1. NaLaTi2O6 (space group P4/mmm): PET-MAD-S 1.6 (machine-learned potential) average volume per atom 11.6 A^3/atom
2. Pt₇Ni₄ (space group P1̄, #2), -1% biaxial strain in the (010) plane: PET-OMat-S (machine-learned potential) average volume per atom 13.9 A^3/atom
3. K2Au2ZrTe4 (space group C222): PBEsol average volume per atom 31.2 A^3/atom
4. tetragonal Heusler MnRh₂Sb: HSE06 average volume per atom 15.3 A^3/atom
5. C₃H₆N₈O (space group P2₁/c, #14), at 4 GPa: PET-OMat-S+D3(BJ) (machine-learned potential) average volume per atom 8.3 A^3/atom; vs measured: C3H6N8O (P21/c) at ambient pressure: volume = 9.62 Å³/atom (116 K, diffraction)
6. V5Ge (space group Cmmm), +1.5% biaxial strain in the (100) plane: r2SCAN average volume per atom 13.5 A^3/atom
7. Ag3InAl2Se6 (space group I212121): r2SCAN average volume per atom 25.7 A^3/atom
8. rock-salt ZrS (space group Fm-3m): r2SCAN average volume per atom 17.8 A^3/atom; vs measured: ZrS (P4/nmm): volume = 19.88 Å³/atom (diffraction)
9. V₂Sn₃S₆Se₄ (space group P3m1, #156): r²SCAN+D3(BJ) average volume per atom 22.2 A^3/atom
10. RbPtO₆I (space group P3̄1c, #163): SevenNet-0 (machine-learned potential) average volume per atom 17.2 A^3/atom
11. CuPS2 (space group R3m): PBEsol average volume per atom 18.1 A^3/atom
12. BaAg2As2 (space group I4/mmm), at 2 GPa: r2SCAN average volume per atom 22.8 A^3/atom; vs measured: BaAg2As2 (I4/mmm) at ambient pressure: volume = 23.02 Å³/atom (295 K, diffraction)
13. Sc₃Ni₂Ag (space group P4/mmm, #123): PBEsol average volume per atom 16.6 A^3/atom
14. Cs₄TaSb₃N₈ (space group P4̄, #81): MACE-MPA-0 (machine-learned potential) average volume per atom 21.5 A^3/atom
15. CoInSn (space group F4̄3m, #216): PBEsol average volume per atom 18.9 A^3/atom
16. Nb₃W₆Ta₂Mo (space group Immm, #71), at 4.5 GPa: PBEsol average volume per atom 16.0 A^3/atom